Task: estimate the PBE result for Be₃Zn₃S₄Se₂ in #8 (under uniaxial strain of +0.5% in the [001] direction).
Answer: m_e* 0.22 mₑ

Task: estimate the r²SCAN result for Co9S8 in Fm-3m (-0.75% biaxial strain in the (110) plane).
Answer: density of states within about 0.4 eV of the Fermi energy 0.403 states/eV per atom, energy relative to the unstrained structure 1.375 meV/atom and mean in-plane normal stress in the tension-positive convention -2.047 GPa

Q: What does PBE give for Au2In6Sn in P-3m1 (P-3m1 order with 17% unlike pairs) (remark: doubtful: it includes the strain energy of another functional's geometry)?
A: The ΔE_f is -0.11 eV per atom.

Q: What does HSE06 give for the tungsten molybdenum sulfide WMoS₄ in #187 ((0001) biaxial strain, ε_∥ = +4.5%, ε_⊥ = 0)?
A: The calculated energy gap is 0.60 eV.
Experimentally, unstrained WMoS4 (alloy, P63/mmc) has a band gap of 1.4 eV (photoluminescence at ambient conditions).

Task: estimate the GFN1-xTB (tight binding) result for GaAl4As5 in R3m (remark: without LO-TO splitting).
Answer: highest Γ-point phonon frequency 366 cm^-1

Q: What does MACE-MPA-0 (machine-learned potential) give for gamma-trisilicon tetranitride in #227 (+0.75% isotropic strain within the (001) plane)?
A: The energy relative to the unstrained structure is 1.935 meV/atom and the mean in-plane normal stress in the tension-positive convention is 4.805 GPa.

Q: What does GLLB-SC give for the cadmium zinc selenide CdZnSe₂ in #156 (under uniaxial strain of +1.5% in the [0001] direction)?
A: The harmonic average of the effective mass of holes over crystal directions is 0.299 mₑ.

Task: estimate the PBE+D3(BJ) result for HfSeTe in #8 (Cm ordering, 54% unlike pairs).
Answer: ΔE_f -1.06 eV per atom